First-principles data

We ran LDA on an ultrathin sheet of WSeTe in No. 58 (number of layers: 1) and found that its electron affinity is 3.67 eV.

We ran PBEsol on a (001)-oriented surface of titanium dioxide-B (t_film = 12.5 Å) and found that its electron affinity is 4.41 eV. Experimentally, TiO2 (phase not stated) has an electron affinity of 3.9 eV.

We ran RPBE on a (100)-oriented surface of ordered In0.5Ga0.5N in No. 31 (t_film = 6.7 Å) and found that its electron affinity is 4.11 eV.

We ran HSE06@PBE on a sheet of Mo2SSe3 in Cm (2 layers) (remark: doubtful) and found that its electron affinity is 3.40 eV.

When a (11-20)-oriented surface of SnGeSSe in No. 160 (t_film = 6.0 Å) is calculated with HSE06@PBE, the electron affinity is 3.99 eV.

When a (11-20)-oriented surface of ordered In0.2Al0.8P in No. 160 (t_film = 5.9 Å) is calculated with PBE+D3(BJ), the electron affinity is 5.21 eV.

We ran LDA on an ultrathin sheet of BiSbSe2Te in No. 160 (layer count 2) (remark: doubtful) and found that its electron affinity is 5.51 eV.

We ran r²SCAN+D3(BJ)-ATM on a (010)-oriented surface of In4AlGaAs6 in No. 8 (t_film = 18.9 Å) and found that its electron affinity is 4.12 eV.

When a (100)-oriented surface of beta-gallium oxide (t_film = 17.9 Å) is calculated with PW91, the electron affinity is 4.81 eV. Experimentally, it has an electron affinity of 4 eV (single crystal, (100) face, photoemission spectroscopy).

We ran PBE+D3(BJ) on an ultrathin sheet of BiSbTe3 in No. 160 (layer count 3) (remark: doubtful) and found that its electron affinity is 4.33 eV.

We ran HSEsol on a (11-20)-oriented surface of MgZn2S3 in No. 160 (t_film = 7.7 Å) and found that its electron affinity is 3.02 eV.

When In at the Cd position (InCd) in a sheet of cadmium bromide (CdBr2) (1 out of 12) is calculated with HSE06, the electron affinity is 4.65 eV.

We ran PBE on the (110) surface of LiGaO2 in P4/mmm (8.5 Å film) and found that its electron affinity is 4.95 eV.

We ran PBE+D3(BJ) on an ultrathin sheet of WMo2S3Se3 in No. 8 (number of layers: 1) (remark: doubtful) and found that its electron affinity is 3.50 eV.

When a (010)-oriented surface of SnSi5 in No. 44 (5.9 Å film with H-terminated surfaces) is calculated with PBEsol, the electron affinity is 3.30 eV.

When an ultrathin sheet of lead bromide (PbBr2) in No. 186 (number of layers: 1) is calculated with PBEsol, the electron affinity is 4.01 eV.